| Formula | Space group | Case | lab value | Functional | Remark | Result |
|---|---|---|---|---|---|---|
| B2 TiOs | Pm$\bar{3}$m | neutral Os vacancy ($\mathrm{V_{Os}}$), 32-atom supercell | - | TPSS | - | density of states N(E) averaged over approximately E$_{F}$ ± 0.4 eV 0.289 states/eV per atom |
| OsRu$_{3}$B$_{8}$ | Amm2 | Mn-for-Ru substitution ($\mathrm{Mn_{Ru}}$) (site 2 of 2), substitution level 1/9 | - | DFT-r2SCAN | doubtful: it includes the strain energy of another functional's geometry | substitution energy 0.10 eV |
| RhCuAl$_{2}$ | Pmm2 | - | - | DFT-PBEsol | - | density of states N(E) averaged over approximately E$_{F}$ ± 0.4 eV 0.305 states/eV per atom |
| Mo$_{3}$CrN$_{4}$ | P$\bar{6}$m2 | (11$\bar{2}$0) face, 5.6 Å thick film | - | DFT (LDA) | doubtful | density of states N(E) averaged over approximately E$_{F}$ ± 0.2 eV 0.606 states/eV per atom |
| Sr$_{4}$PdPb | Pmn2$_{1}$ | (100) face, 8.0 Å thick film | - | DFT-PBE | - | density of states N(E) averaged over approximately E$_{F}$ ± 0.2 eV 0.513 states/eV per atom |
| mercury | P6/mmm | - | Hg (P21/c): volume = 45.13 Å³/atom (diffraction) | DFT-PBE | - | volume per atom 30.2 Å³/atom |
| HfZr2SnO8 | P-42m | - | - | GW (G0W0 from PBE) | - | computed bandgap energy 5.21 eV |
| 4H-SnS2 | P63mc | - | band gap = 2.22 eV (4-layer polytype, optical absorption) | PBE+D3(BJ) | - | computed bandgap energy 1.03 eV |